At the PET-OMat-S (machine-learned potential) level, ZnAuPtNi (space group P4/mmm) (SL with (m, n) = (1, 1)) shows an atomic volume of 15 Å3/atom.
At the PET-OMat-S (machine-learned potential) level, Hf2CoPd (space group Amm2) shows a bulk modulus K of 152 GPa.
At the LDA level, Ga₄WCrTi₄ (space group P4/m) (remark: doubtful: it includes the strain energy of another functional's geometry) shows a formation energy per atom of -0.3 eV/atom.
At the HSE06 level, Mo₃Cr₃Ge₂ (space group R32) (SL with (m, n) = (1, 1)) shows a computed VBM–CBM gap of 0.0 eV.
At the r2SCAN level, CaSrO₂ (space group R-3m) (SL with (m, n) = (1, 1)) shows an atomic volume of 16 Å3/atom.
At the HSE06 level, ThPbS3 (space group P21/m) shows a formation energy per atom of -1.5 eV/atom.
According to PBEsol, Nb₂Ti (space group Cmcm) has an atomic volume of 17 Å3/atom.
At the PBEsol level, damiaoite (In₂Pt) shows an atomic volume of 22 Å3/atom. When In2Pt (Fm-3m) is measured, the volume is 21.37 Å³/atom (diffraction).
At the HSE06 level, AuRbC₂ (space group P4/mmm) shows a computed VBM–CBM gap of 3.0 eV.
According to r2SCAN, YTi2Co (space group P21/m) has a density ρ of 5.427 g/cm³, a nearest-neighbor distance averaged over all atoms of 2.507 angstrom, a cell length a of 6.070 angstrom, a unit-cell parameter b of 3.183 angstrom, a lattice parameter c of 7.860 angstrom and a β (conventional cell) of 101.0 °.
According to HSE06, IrPdTi₂SiGe (space group P2₁) (SL with (m, n) = (2, 2)) has a computed VBM–CBM gap of 0.0 eV.
At the PET-OMat-S (machine-learned potential) level, Hf2CoIrNi2Si6 (space group R3m) (1 + 1 superlattice) shows a formation energy per atom of -0.6 eV/atom.
According to N12-SX, 1T-SnSe2 (space group P-3m1) has a computed VBM–CBM gap of 1.0 eV. Experimentally, SnSe2 (P-3m1) has a band gap of 1.2 eV (300 K, optical absorption).
At the PBEsol level, InSnCu2 (space group P-6m2) (1 + 1 superlattice) shows an atomic volume of 18 Å3/atom.
According to PBEsol, Hf2OsIn3 (space group P63/mmc) has a C33 of 261.4 GPa, a C44 of 84.16 GPa, an isotropic Poisson ratio (VRH) of 0.299, a speed of sound (longitudinal, polycrystalline) of 4.253 km/s, a shear sound speed (polycrystalline) of 2.276 km/s and an elastic Debye temperature θD of 281.2 K.
According to PBEsol+SOC, Cu₃Cr (space group Pm-3m) (remark: not the ground state; doubtful) has a density of states N(E) averaged over approximately EF ± 0.4 eV of 0.605 states/eV per atom, a maximum local spin moment of 3.329 μB and a maximum on-site orbital magnetic moment (absolute value) of 0.015 μB.
According to vdW-DF-C09, In₂PdNiPt₂Y₂ (space group P3m1) (SL with (m, n) = (1, 1)) has a density of states N(E) averaged over approximately EF ± 0.4 eV of 0.572 states/eV per atom.
At the r2SCAN level, Co₄Ir₂WMo (space group Cm) (SL with (m, n) = (2, 2)) shows a density of states N(E) averaged over approximately EF ± 0.4 eV of 0.608 states/eV per atom, a spin polarisation of the electronic states near the Fermi level of -2.13 % and a maximum local spin moment of 1.293 μB.
At the PBEsol level, Ni₄Ru₃Co₃Y₂ (space group P6/mmm) (SL with (m, n) = (1, 1)) shows an atomic volume of 14 Å3/atom.
According to PBEsol, Ti2TaVN2 (space group P4mm) has a density of states N(E) averaged over approximately EF ± 0.4 eV of 0.542 states/eV per atom.
At the r2SCAN+rVV10 level, Ti2Co3Ir3 (space group R-3m) (1 + 1 superlattice) (remark: doubtful: a missing or small moment may come from starting with too little spin, or none) shows an atomic volume of 13 Å3/atom.
According to PBEsol, A15 Mo3Si (space group Pm-3n) has an atomic volume of 14 Å3/atom. Measurements on Mo3Si (Pm-3n) find a volume of 14.61 Å³/atom (diffraction).
According to r2SCAN-L, PuGaSn (space group P6/mmm) (1 + 1 superlattice) has a magnetic moment per atom of 1.9 Bohr magnetons per atom.
According to r2SCAN, Ag₂BaSbAs (space group P4/mmm) (SL with (m, n) = (2, 2)) has an atomic volume of 26 Å3/atom.